Calculated properties

| formula | space group | system | theory | total magnetic moment per atom [μB per atom] | measured |
|---|---|---|---|---|---|
| pyrite cobalt disulfide | - | - | DFT (PBEsol) | 0.28 | saturation moment per atom 0.28 μB (pyrite) |
| perovskite YTiO3 | Pnma | - | DFT (PBE) | 0.20 | saturation moment per atom 0.16 μB (orthorhombic GdFeO3-type perovskite, single crystal, magnetometry) |
| VNbN2 | P-6m2 | (11-20) surface, 7.1 Å film | DFT (PBEsol) | 0.18 | - |
| HfVO4 | P21, No. 4 | (001) face, 9.9 Å slab | HSE06 hybrid DFT | 0.17 | - |